Simulation summary

crystal & space group & functional & atomic volume [A^3/atom] & experiment \\
\hline
tin(IV) selenide (SnSe$_2$) & I4/mmm & r²SCAN+rVV10 & 24.1 & SnSe2 (P-3m1): volume 25.73 Å³/atom (diffraction) \\
InSbSeTe$_2$ & C2/m & MACE-MPA-0+D3(BJ) (machine-learned potential) & 29.7 & - \\